First-principles data

DFT (r2SCAN) predicts that nickel monoaluminide (NiAl) in R-3m, No. 166 (remark: doubtful: it includes the strain energy of another functional's geometry) has an E − E(Amm2) of 59.98 meV atom⁻¹.

PET-OMat-S (machine-learned potential) gives BaBr3Cs in Pnma, No. 62 (remark: without LO-TO splitting) a highest Γ-point phonon frequency of 130 1/cm.

DFT-LDA gives half-Heusler MnPtSb a mean atomic volume of 18.8 A^3/atom. Measurements on it find a volume of 19.81 Å³/atom (diffraction).

DFT (PBE) gives P2TaV in Imm2, No. 44 a formation energy per atom of -0.87 eV/atom.

DFT (PBEsol) predicts that La3Au in P63/mmc has a mean atomic volume of 28.2 A^3/atom.

DFT (PBEsol) predicts that PbSrPt2O6 in P-6m2 (remark: doubtful) has a m_h* (harmonic average over directions) of 2.052 m_e.

WC predicts that tetragonal rutile tin(IV) oxide has a mean atomic volume of 12.6 A^3/atom. In experiments on SnO2 (P42/mnm), the volume is 11.91 Å³/atom (diffraction).

SCAN predicts that B2InN2P in P3m1, No. 156 has a m_h* (harmonic average over directions) of 0.331 m_e.

DFT (PBE) gives CuInO in Pma2, No. 28 a lattice parameter a of 6.521 Å, a length of lattice vector b of 3.873 Å, a unit cell dimension c of 8.615 Å, a crystal density of 5.934 g/cm³, a mean nearest-neighbor separation of 1.977 Å and a shortest O nearest-neighbour distance of 1.827 Å.

vdW-DF-cx gives Sc2GaAlO6 in Cm (remark: doubtful) a m_h* (harmonic average over directions) of 4.891 m_e.

DFT (PBEsol) predicts that I5Pb2Rb in I4/mcm, No. 140 (remark: doubtful) has an effective mass of electrons of 0.36 m_e.

DFT (PBE) predicts that ordered WSe0.25S1.75 in Cm, No. 8 (-3.6% biaxial strain in the (100) plane, other dimensions held) (remark: doubtful) has an effective mass of electrons of 0.39 m_e.

DFT (PBEsol) gives a 2D form of Br2HfN2Zr an ionization energy of 6.19 eV.

DFT (PBEsol) gives SrCaHfIrO6 in I-4 (+2.25% uniaxial strain along [100], other dimensions held) a net spin moment of 0.08 μB/atom.

DFT (r2SCAN) predicts that BiO6TlW2 in Pmm2, No. 25 has a mean density of states in a window of roughly ±0.2 eV centred on E_F of 0.265 states/eV per atom.

optB88-vdW gives ordered Ta0.4Nb0.6N in C2/m, No. 12 a calculated band-gap energy of 0.00 eV.